Calculated properties

Experiment gives Cu2ZnSnSe4 (I-42m) a volume of 22.93 Å³/atom (diffraction). At the PET-OMat-S (machine-learned potential) level, kesterite Cu2ZnSnSe4 shows an average volume per atom of 24 Å³/atom.